InO3Sc (space group R32), neutral point defect V_{In}, 40-atom supercell, referenced to the pure elements by DFT-PBEsol -> defect formation enthalpy ΔHf 8.39 eV
W4As3Te2I3 (space group Pm), sheet, 2 layers by PBE+D3(BJ) (remark: doubtful) -> E_vac − EF 4.51 eV
wurtzite zinc telluride, with +0.8% equibiaxial strain applied parallel to (0001) by HSE03 -> calculated maximum gap around the Fermi energy 1.817 eV, calculated electronic gap between occupied and empty levels 1.817 eV; vs observed: ZnTe (P63mc): band gap = 2.3 eV (nanostructure, micro-photoluminescence of single nanowires at room temperature)
AlB3N4, nanosheet by DFT-r2SCAN -> ionization potential (IP) 5.81 eV